Simulation summary

Heusler Co2SnTi, +3% (110) biaxial strain, out-of-plane dimension fixed / DFT-PBEsol / magnetic moment: 0.50 Bohr magnetons per atom; vs measured: unstrained Co2SnTi (Fm-3m): saturation moment per atom = 0.49 μB
CoAgCu2Al6 (P3m1) / DFT-HSE06 / cell volume per atom: 15.0 A^3/atom
Mg3Sn2S2Te3 (R3m) / PET-OMat-S (machine-learned potential) / bulk modulus B_0: 47 GPa
Mn2O6SnZn (R3, no. 146), ferromagnetic order / DFT-PBEsol / calculated E_g: 0.00 eV
C3H5AuClN (P21/m) / r2SCAN+D3(BJ) / a-axis length: 4.328 Å / lattice parameter b: 6.184 Å / unit-cell edge length c: 9.935 Å / volumetric mass density: 3.609 g cm⁻³ / average nearest-neighbour interatomic distance: 1.285 Å / conventional unit cell angle β: 95.73 deg; vs measured: a = 4.463, b = 6.301, c = 10.063 Å (single crystal, 203 K, single-crystal X-ray diffraction, on the paper's own axes)
cupric chloride, 2D slab, +2.4% in-plane uniaxial strain perpendicular to the shortest lattice vector / DFT-r2SCAN / ΔE vs. the undeformed cell: 0.322 meV atom⁻¹ / uniaxial membrane stress (negative in compression): 0.263 N/m
C10H7Sb3 (P-1, no. 2) / DFT (LDA) / calculated E_g: 1.01 eV
ramsdellite-type titania, uniaxially strained by +3% along [010], zero transverse strain / PET-OMAD-S (machine-learned potential) / ΔE vs. the undeformed cell: 10.34 meV atom⁻¹ / uniaxial normal stress (compression negative): 9.681 GPa
lanthanum(III) oxide (Pnma, no. 62), (100) biaxial strain, ε = +0.5% / DFT-r2SCAN / hole effective mass (harmonic mean over directions): 2.502 m_0 / ΔE vs. the undeformed cell: 0.383 meV atom⁻¹ / mean in-plane normal stress in the tension-positive convention: 0.908 GPa
Mg3CrO6 (R3), on the lattice of Mg3MoO6 / DFT-PBEsol / single-crystal elastic constant C33: 137.7 GPa / single-crystal elastic constant C44: 18.06 GPa / isotropic Poisson ratio (VRH): 0.281 / polycrystalline longitudinal sound velocity: 5.812 km/s / polycrystalline transverse sound velocity: 3.210 km/s / Debye temperature from elastic constants: 487.0 K
Cd5Hg3Se6Te2 (R3m, no. 160) / MACE-MPA-0 (machine-learned potential) / cell volume per atom: 32.2 A^3/atom
bismuth(III) telluride (P-3m1, no. 164) / r2SCAN+D3(BJ) / conduction-band effective mass: 0.14 m_0; vs measured: Bi2Te3 (tetradymite, R-3m): electron mass = 0.58 m_e (density-of-states)
Ba2HP (P4/nmm, no. 129) / DFT-PBEsol / bulk modulus B_0: 38 GPa
BaCu2O8Sr (P1, no. 1) / DFT-r2SCAN / a-axis length: 4.601 Å / lattice parameter b: 5.908 Å / unit-cell edge length c: 6.237 Å / volumetric mass density: 4.828 g cm⁻³ / average nearest-neighbour interatomic distance: 1.760 Å
AuF6Ru (R-3, no. 148) / DFT-r2SCAN (remark: doubtful: it includes the strain energy of another functional's geometry) / ΔE_f: -1.60 eV per atom
Cd2SnSe3S (Cc) / DFT-HSE06 / calculated E_g: 0.61 eV